Computed values

We ran PET-OMat-S (machine-learned potential) on BrClH2O2PbSr (space group Cm) ([100] axis strained uniaxially by +2%) and found that its volume is 19.8 Å³ per atom.

We ran PBEsol on ordered Mg0.25Zn0.75O (space group P-4m2) and found that its volume is 11.8 Å³ per atom.

We ran HISS on GeHf2 (space group I4/mcm) and found that its volume is 19.2 Å³ per atom.

When In2TeSeH2 (space group P-6m2) is calculated with PBEsol, the volume is 17.5 Å³ per atom.

We ran PBEsol on Al2CaPt3 (space group P6/mmm) and found that its volume is 17.4 Å³ per atom.

We ran PET-OMAD-S (machine-learned potential) on Mo2AuC (space group R3m) and found that its volume is 13.5 Å³ per atom.

When ZrCo2P2 (space group P-3m1) is calculated with HSE06, the volume is 13.6 Å³ per atom.

When ordered Cd0.5Zn0.5Te (space group Pmm2) (under biaxial strain of -1% in the (001) plane) is calculated with bond-order (force field), the volume is 30.4 Å³ per atom.

We ran PBEsol on GeSiSn (space group P3m1) and found that its volume is 25.5 Å³ per atom.

We ran r2SCAN on ordered Mg0.5Zn0.5Sc (space group Fm-3m) and found that its volume is 20.5 Å³ per atom.

We ran LDA on AlO3Sc (space group R3c) and found that its volume is 9.4 Å³ per atom. As measured, AlO3Sc (Pnma) has a volume of 9.30 Å³/atom (293 K, diffraction).

We ran HISS on Al2GaHf (space group Fmmm) and found that its volume is 17.0 Å³ per atom.

When CdAl4P4Te (space group R3m) is calculated with HSE06, the volume is 22.7 Å³ per atom.

We ran PET-OMat-S (machine-learned potential) on ClSbSr2 (space group R-3m) and found that its volume is 35.8 Å³ per atom.

When PbSiSn2 (space group P-6m2) is calculated with TM (remark: doubtful: the cell isn't fully relaxed), the volume is 31.8 Å³ per atom.

We ran PET-OMat-S (machine-learned potential) on In2Sc3Ti3 (space group Amm2) and found that its volume is 20.6 Å³ per atom.